First-principles data

Cd₂PCl, two-dimensional (2D) nanosheet / WC (remark: doubtful: the gap is so narrow that the bands may be crossed or inverted) / theoretical E_gap: 0.04 eV
monoclinic InAlN₂O₈ in C2 / PBE / theoretical E_gap: 3.18 eV
hexagonal Au-Hg-Sn compound Au₂HgSn in P6̄m2, at 1 GPa / LDA / theoretical E_gap: 0.00 eV
monoclinic indium gallium aluminum arsenide In₂Ga₂AlAs₅ in Cm, +1.5% axial strain in the [001] direction / HSE06@PBE / theoretical E_gap: 0.80 eV
trigonal indium gallium aluminum nitride InGaAl₄N₆ in P3m1, +1.5% equibiaxial strain in (0001) / PBEsol / theoretical E_gap: 1.50 eV
GaGe2SbS5 in P3m1 / HSEsol / theoretical E_gap: 0.59 eV
Mg4SSe3 in Pm / r²SCAN / theoretical E_gap: 3.48 eV
hexagonal titanium rhenium silicide TiReSi in P6̄2m, +2% axial strain in the [0001] direction / optB88-vdW / theoretical E_gap: 0.00 eV
6H-ZnSe, +1.5% axial strain in the [11̄00] direction / PBEsol / theoretical E_gap: 1.21 eV [lab value: unstrained ZnSe (F-43m): band gap = 2.82 eV]
orthorhombic Pd-Ag-Sn compound PdAg₅Sn₂ in Pmm2 / LAK / theoretical E_gap: 0.00 eV
trigonal ZrSnS₃Se in P3m1, +0.75% equibiaxial strain in (0001) / r2SCAN+rVV10 / theoretical E_gap: 0.87 eV
rhombohedral PbMgSSe in R3m, at 6 GPa / AM05 / theoretical E_gap: 1.59 eV
hexagonal SiGe in P6̄m2, biaxially strained by +1.6% in the (0001) plane, cell otherwise fixed / r²SCAN / theoretical E_gap: 0.57 eV [lab value: Si0.5Ge0.5 (alloy, amorphous): optical gap = 1.45 eV (film, hydrogenated a-Si,Ge:H, about 50 at.% Ge, glow discharge, Tauc plot)]
trigonal HfSi₃C₄ in P3m1 / HSE06@PBE / theoretical E_gap: 1.71 eV
rock-salt LiBr / GW (G0W0 from LDA) / theoretical E_gap: 7.22 eV [lab value: band gap = 7.6 eV (NaCl structure)]
orthorhombic tantalum vanadium nitride TaVN₂ in Amm2, +0.8% equibiaxial strain in (001) / r²SCAN / theoretical E_gap: 0.00 eV
α-LiAlO₂ in R3̄m, biaxially strained by +2.4% in the (0001) plane, cell otherwise fixed / HSE06@PBE / theoretical E_gap: 7.58 eV
orthorhombic WMoIrCoCu₄ in Amm2, -0.5% equibiaxial strain in (001) / r²SCAN / theoretical E_gap: 0.00 eV
GeSb2S4 in R3m, +1% uniaxial strain along [0001], other dimensions held / LDA (remark: doubtful: the k-points may have missed a band edge, or a crossing of bands) / theoretical E_gap: 0.23 eV
GaAlN2 in R3m, +3% biaxial strain in the (0001) plane / GW (G0W0 from PBE) / theoretical E_gap: 3.36 eV
monoclinic scandium aluminum gallium nitride Sc₄AlGaN₆ in C2 / HSE03 / theoretical E_gap: 1.69 eV
cubic sodium lithium manganese fluoride Na₂LiMnF₆ in Fm3̄m / PBEsol / theoretical E_gap: 0.00 eV
rhombohedral aluminum hydride AlH₃ in R3̄c, -2.4% equibiaxial strain in (0001) / GW (G0W0 from PBE) / theoretical E_gap: 4.38 eV [lab value: unstrained AlH3 (R-3c): optical gap = 3.72 eV (powder, UV-vis diffuse reflectance absorption edge)]
AlN, sheet / rSCAN / theoretical E_gap: 3.40 eV
cubic ZrO₂, at 12 GPa / HSE06 / theoretical E_gap: 5.23 eV [lab value: ZrO2 (cubic fluorite, Fm-3m) at ambient pressure: band gap = 5.8 eV (indirect)]
trigonal Ga₂SbAs in P3m1 / PBE+SOC / theoretical E_gap: 0.00 eV [lab value: GaAs0.5Sb0.5 (alloy, F-43m): band gap = 0.81 eV]
cubic zirconium platinum silicide ZrPtSi in F4̄3m / r²SCAN / theoretical E_gap: 1.46 eV
LiOH in R3m / PBE+D3 / theoretical E_gap: 4.81 eV
orthorhombic BaPO₂I in Cmcm / PBEsol / theoretical E_gap: 1.80 eV
triclinic Ag₄TeO₅ in P1̄, fixed Na₄TeO₅ cell / PBEsol / theoretical E_gap: 0.00 eV
orthorhombic Pd₂GeAl in C222, fixed Pd₂GeSi cell / BLYP / theoretical E_gap: 0.00 eV
orthorhombic hafnium molybdenum titanium nitride Hf₂MoTi₂N₅ in Imm2 / r²SCAN / theoretical E_gap: 0.00 eV